Crystal  Symmetry  Case  Method  Remark  Result  lab value
SnSi3  R3m, #160  (11-20) surface plane, slab thickness 8.1 Å, H-passivated  HSE06  -  calculated VBM–CBM gap 1.80 eV  -
ZnCd3Te3Se  R3m, #160  -  PBE  -  directionally averaged hole effective mass (harmonic mean) 0.178 m₀; Hill shear modulus 15.38 GPa; E_VRH 40.82 GPa; Γ-point frequency of the computational cell's topmost phonon branch 165.1 1/cm; ΔH_mix relative to Cd3ZnSe4 (P-43m) and Cd3ZnTe4 (P-43m) 10.74 meV per atom; Poisson's ratio (Hill) 0.327  -
PdPtSi2  Pmc21, #26  (010) surface plane, 18.0 Å thick film  r²SCAN+SOC  -  density of states within about 0.2 eV of the Fermi energy 0.388 states/eV per atom  -
Cu3Co  Fm-3m, #225  (110) surface plane, 4.1 Å thick film  PBE  -  γ_surf 1.46 J m⁻²  -
Ge2SiC  P3m1, #156  -  PBE  -  density of states within about 0.4 eV of the Fermi energy 0.162 states/eV per atom  -
zircon-type HfSiO4  -  -  r²SCAN  -  E_form -3.45 eV per atom  formation enthalpy = -2050 kJ/mol (powder, 298 K, drop solution calorimetry)
FeMnGe2  P21, #4  (100) surface plane, 4.6 Å thick film  PBE  -  density of states within about 0.2 eV of the Fermi energy 0.718 states/eV per atom; spin polarization near the Fermi level -31.07 %; max. atomic spin moment m_s 2.681 μ_B  -
rock-salt SrTe  Fm-3m  (001) surface, 13.4 Å film  PBE  doubtful: it includes the strain energy of another functional's geometry  γ_surf 0.28 J m⁻²  -
CrMo3N4  P-3m1, #164  Co_Cr, 1 of 4 replaced  PET-OMat-S (machine-learned potential)  -  ΔE_sub 1.03 eV  -
Ge6TeS5  -  sheet  PW91  -  electron affinity (EA) 3.39 eV  -
ZnCd2MgS4  Pm, #6  neutral Vac_S (next to 3 Cd and 1 Mg), relative to the pure elements, supercell of 32 atoms  PBEsol  -  formation energy E_f 2.33 eV  -
NiRuGe2  Pmc21, #26  -  PBEsol  -  E_form -0.33 eV per atom  -
Al5In3N8  Pm, #6  neutral Vac_N (site 3 of 8), 32-atom supercell  PBEsol  -  calculated max. energy gap near E_F 1.510 eV; calculated HOMO-LUMO energy gap ΔE_HL 0.000 eV  -
C  -  Si substituting for C in a sheet, 3.12% Si  LAK  doubtful  electron affinity (EA) 4.28 eV  -
BN  P-6m2, #187  2D slab, 1L  r²SCAN+rVV10  -  cleavage energy 0.36 J m⁻²  -
CoNiSi4  C2/m  (100) surface, 12.3 Å film  PBEsol  -  avg. NN distance r_NN 2.282 angstrom; slab thickness d between the centres of the outermost atoms 10.63 angstrom; minimum interatomic distance 2.247 angstrom  -